Simulation summary

InSbTe₃ (R3m) by r2SCAN+rVV10 (remark: doubtful: it includes the strain energy of another functional's geometry) → formation energy per atom -0.2 eV/atom
WMoO6 (Imma), at 6 GPa by r2SCAN → mean atomic volume 14 Å^3/atom
stannous fluoride (P4₁2₁2), initialized in the P212121 phase by PBE → structural energy difference relative to the P41212 form 0.00 meV/atom
NbMoSe₄ (P2₁/m) by PBE → average DOS within approximately ±0.4 eV of the Fermi level 0.398 states/eV per atom
Pt₃Cu (Pmmm) by EAM (force field) → mean atomic volume 14 Å^3/atom
Ruddlesden–Popper Sr₃Ti₂O₇, +2% biaxial (001) strain at constant perpendicular cell length by AM05 → calculated smallest valence-to-conduction band gap at the same k-point 2.084 eV
InAlN2 (P3m1), +0.75% uniaxial strain along [0001] by PBEsol → mean atomic volume 13 Å^3/atom
Al4PAs3 (Pmm2), on the lattice of Ga4PAs3 by PBEsol (remark: doubtful) → directionally averaged hole effective mass (harmonic mean) 0.284 mₑ
cubic sodium selenoantimonate, +2.4% biaxial (001) strain at constant perpendicular cell length by PBE (remark: without LO-TO splitting) → top zone-centre optical mode 240 cm⁻¹
Sc2PbZrO6 (Pmn21), +3% uniaxial strain along [100] by MACE-MPA-0 (machine-learned potential) → ΔE vs. the undeformed cell 5.228 meV/atom, stress along the uniaxial loading direction (positive for tension) 4.220 GPa
10H-zinc sulfide (P6₃mc), under biaxial strain of +3% in the (10-10) plane by PBE → mean atomic volume 21 Å^3/atom; vs expt.: unstrained ZnS (10-layer polytype, P63mc): volume = 19.76 Å³/atom (diffraction)
Cu2AuSn (Fm-3m) by optB86b-vdW → average DOS within approximately ±0.2 eV of the Fermi level 0.263 states/eV per atom, average electron speed at the Fermi level 10.97 10⁵ m/s
Pd₈In₃Sn (P-6m2), at 8 GPa by r2SCAN → mean atomic volume 16 Å^3/atom
Cu₂CdSnO₄ (C2/m), under biaxial strain of -1% in the (001) plane by SCAN → calculated smallest valence-to-conduction band gap at the same k-point 0.771 eV
SnWS₂Se₂ (P3m1) by rev-vdW-DF2 → average DOS within approximately ±0.2 eV of the Fermi level 0.303 states/eV per atom
Sc₄YAl₂N₇ (R3m) by PET-OMat-S+D3(BJ) (machine-learned potential) → mean atomic volume 11 Å^3/atom
Ga₃Al₅N₈ (Cm) by LDA → calculated E_gap 3.4 eV
Ag4In7Sn (P-43m) by MACE-MPA-0 (machine-learned potential) (remark: without LO-TO splitting) → top zone-centre optical mode 129 cm⁻¹
rutile hafnium oxide by PET-MAD-S 1.6 (machine-learned potential) → mean atomic volume 13 Å^3/atom; vs expt.: HfO2 (P21/c): volume = 11.53 Å³/atom (diffraction)
SiPb (P6₃mc), at 2 GPa by r2SCAN → unit-cell edge length a 4.316 Å, c 7.111 Å, density 6.811 g cm⁻³, average nearest-neighbor distance ⟨dNN⟩ 2.648 Å
ferrous chloride (C2/m), under biaxial strain of -3% in the (001) plane by PBEsol (remark: not the ground state; doubtful) → average DOS within approximately ±0.4 eV of the Fermi level 0.988 states/eV per atom
ScTiO₃ (Pm-3m), at 4 GPa by PBEsol+SOC → average DOS within approximately ±0.2 eV of the Fermi level 0.500 states/eV per atom
BiSbTe₃ (R3m), -4.5% axial strain in the [11-20] direction by r2SCAN+D4 (remark: doubtful: the gap is so narrow that the bands may be crossed or inverted) → calculated smallest valence-to-conduction band gap at the same k-point 0.036 eV
HfSnSeS₃, 2D sheet, +2% uniaxial strain along the shortest lattice vector by PBEsol (remark: doubtful: the gap is so narrow that the bands may be crossed or inverted) → calculated smallest valence-to-conduction band gap at the same k-point 0.051 eV
Sr₂TiZrO₆ (P4/mmm) by PBE (remark: doubtful: it includes the strain energy of another functional's geometry) → formation energy per atom -3.2 eV/atom
Hf₈Al₂C₃N₃ (P-3m1) by MACE-MPA-0 (machine-learned potential) → mean atomic volume 14 Å^3/atom
Li₂CS₃ (C2/m) by PBE → density 1.723 g cm⁻³, average nearest-neighbor distance ⟨dNN⟩ 1.994 Å, unit-cell edge length a 11.46 Å, cell length b 6.128 Å, c 6.994 Å, angle between the a and c axes of the conventional cell 106.8 °
SrFeO₂ (P4/mmm) by CHGNet 0.3.0 (machine-learned potential) → mean atomic volume 14 Å^3/atom; vs expt.: volume = 13.84 Å³/atom (diffraction)
LuNi2B2C (I4/mmm), +1.2% biaxial strain in the (110) plane by PBEsol → relative change in the (110) interplanar spacing -0.647 %
BaSrRu2O6 (Amm2), +0.5% uniaxial strain along [100] by PBE → unit-cell edge length a 7.569 Å, cell length b 3.277 Å, c 10.44 Å, density 6.707 g cm⁻³, average nearest-neighbor distance ⟨dNN⟩ 2.133 Å, minimum first-shell distance around O 1.960 Å
Cd₂SSe (R3m) by PW91 → B0 51 GPa
Ti₂N₂S (Cmc2₁), at 2 GPa by HSE06 → calculated smallest valence-to-conduction band gap at the same k-point 2.530 eV